When Nb6C5 (C2/m) is measured, the volume is 12.00 Å³/atom (diffraction). At the PBEsol level, monoclinic Nb₆C₅ [C2/m, monoclinic] shows a V/N of 12 A^3/atom.
At the PET-MAD-S 1.6 (machine-learned potential) level, orthorhombic In₂TeS [Fmmm, orthorhombic] (ε_biax = +1% in the (100) plane) shows a V/N of 30 A^3/atom.
At the PBEsol level, trigonal GaAl₂P₃ [P3m1, trigonal] shows a V/N of 20 A^3/atom.
According to CHGNet 0.3.0 (machine-learned potential), cubic RuW₇ [Im-3m, cubic] has a V/N of 16 A^3/atom.
At the PBEsol level, TiMoRu6 [P-6m2] shows a V/N of 14 A^3/atom.
At the PBE level, rhombohedral RbLiTa₂O₆ [R3m, rhombohedral] shows a V/N of 13 A^3/atom.
At the MACE-MPA-0 (machine-learned potential) level, tetragonal Co₂ZrSi₂ [I4/mmm, tetragonal] shows a V/N of 14 A^3/atom.
In the lab, unstrained Ge2N2O (Cmc21) shows a volume of 13.68 Å³/atom (diffraction). At the PET-OMat-S (machine-learned potential) level, orthorhombic Ge₂N₂O [Cmc2₁, orthorhombic] (ε_biax = +1.6% in the (001) plane) shows a V/N of 15 A^3/atom.
In the lab, unstrained Li2CaGeO4 (I-42m) shows a volume of 10.89 Å³/atom (diffraction). According to rigid-ion Morse (force field), tetragonal Li₂CaGeO₄ [I-42m, tetragonal] (ε_biax = -1% in the (001) plane) has a V/N of 11 A^3/atom.
According to PET-OMAD-S (machine-learned potential), monoclinic CuCo₂AlO₄ [C2/m, monoclinic] (under an applied pressure of 6 GPa) has a V/N of 9 A^3/atom.
At the PET-OMat-S (machine-learned potential) level, tetragonal WMoO₆ [P4/n, tetragonal] (uniaxial strain ε = -1.5% along [100]) shows a V/N of 14 A^3/atom.
In the lab, unstrained PrN (Fm-3m) shows a volume of 17.07 Å³/atom (diffraction). At the r²SCAN level, cubic PrN [Fm-3m, cubic] (ε_biax = +0.5% in the (001) plane) shows a V/N of 16 A^3/atom.
According to GFN1-xTB (tight binding), trigonal SiGe [P3m1, trigonal] has a V/N of 23 A^3/atom.
At the PBEsol level, monoclinic InGaN₂ [Cm, monoclinic] (ε_biax = +1.2% in the (010) plane) shows a V/N of 13 A^3/atom.
At the PBEsol level, rhombohedral Ca₂LaRuO₆ [R-3, rhombohedral] (remark: not the ground state) shows a V/N of 14 A^3/atom.
At the PET-OMAD-S (machine-learned potential) level, orthorhombic CsCuCl₂ [Cmcm, orthorhombic] shows a V/N of 26 A^3/atom.
As measured, CuInS2 (I-42d) has a volume of 21.22 Å³/atom (diffraction). At the PET-MAD-S 1.6+D3(BJ) (machine-learned potential) level, chalcopyrite CuInS₂ [I-42d, tetragonal] shows a V/N of 21 A^3/atom.
According to PBEsol, monoclinic ScGaAl₂O₆ [Pm, monoclinic] has a V/N of 10 A^3/atom.
When unstrained Zr3Ag (P4/mmm) is measured, the volume is 20.78 Å³/atom (diffraction). At the r²SCAN level, cubic Zr₃Ag [Pm-3m, cubic] (ε_biax = -1% in the (001) plane) shows a V/N of 21 A^3/atom.
At the PBE+D3(BJ) level, trigonal TiSnS₃Se [P3m1, trigonal] (ε_biax = -4.5% in the (0001) plane) shows a V/N of 20 A^3/atom.
When GaTe (C2/m) is measured, the volume is 29.94 Å³/atom (diffraction). According to LDA, hexagonal GaTe [P63/mmc] has a V/N of 29 A^3/atom.
At the PET-OMat-S (machine-learned potential) level, trigonal HgBe₃S₂Te₂ [P3m1, trigonal] shows a V/N of 22 A^3/atom.
At the SevenNet-0 (machine-learned potential) level, tetragonal Sr₂TaSnO₆ [P4/mmm, tetragonal] shows a V/N of 14 A^3/atom.
According to PBEsol, Cd4HgTe5 [R3m] (-1.6% biaxial strain in the (0001) plane) has a V/N of 34 A^3/atom.